First-principles data

PBEsol predicts that Pb5S2Se2Te (space group #160) has a bulk modulus of 54 GPa. LDA+SOC predicts that CaGeF4 (space group #38) (remark: doubtful) has an orientationally averaged effective hole mass (harmonic average) of 3.144 m₀. rMS-RPBEl gives MnGe (space group P213) (at 15 GPa) a net magnetic moment μ of 1.00 μB/atom. Experimentally, MnGe (cubic B20 (FeSi type), P213) at ambient pressure has a saturation moment per atom of 1 μB (ceramic, high-field magnetisation). LDA predicts that CdThNAs (space group #166) (remark: doubtful: it includes the strain energy of another functional's geometry) has a formation energy of -1.17 eV per atom.